Calculated properties

Sc7O2N5 (space group P-1) / r²SCAN / bulk modulus B_0: 207 GPa
monoclinic iron aluminum telluride Fe2Al3Te2 (space group P2/m) / r²SCAN / bulk modulus B_0: 33 GPa
TiCoBe2 (space group I4/mmm) / r²SCAN / bulk modulus B_0: 105 GPa
KGaSnSi4P2 (space group P3m1) / r²SCAN+rVV10 / bulk modulus B_0: 60 GPa
L12 TiAl3 (space group Pm-3m) / GGA-PBEsol / bulk modulus B_0: 112 GPa; vs experiment: TiAl3 (I4/mmm): bulk modulus = 97 GPa (ultrasonic pulse echo)
tetragonal SiTe2 (space group I-42d) / r²SCAN+rVV10 / bulk modulus B_0: 20 GPa
η-carbide-type Cu2OTi4 / r²SCAN / bulk modulus B_0: 166 GPa
Cs2SbAs (space group P212121) / r²SCAN+rVV10 / bulk modulus B_0: 13 GPa
monoclinic FN2Ti2 (space group C2/m) / r²SCAN / bulk modulus B_0: 157 GPa
rhombohedral C2Cl2Ti3 (space group R-3m) / r²SCAN / bulk modulus B_0: 58 GPa
orthorhombic zirconium tin oxide Zr3Sn5O16 (space group Cmmm) / r²SCAN / bulk modulus B_0: 208 GPa
cubic cobalt germanide CoGe2 (space group Fm-3m) / r²SCAN / bulk modulus B_0: 141 GPa
orthorhombic GePdSiY (space group Cmcm) / r²SCAN+rVV10 / bulk modulus B_0: 118 GPa
orthorhombic O2Te (space group P2_12_12_1) / r²SCAN+D4 / bulk modulus B_0: 32 GPa; vs experiment: O2Te (P41212): bulk modulus = 46 GPa
orthorhombic tungsten ruthenium boride WRuB6 (space group Imm2) / r²SCAN / bulk modulus B_0: 303 GPa
monoclinic terbium iridium germanide Tb2Ir2Ge (space group C2/c) / r²SCAN / bulk modulus B_0: 128 GPa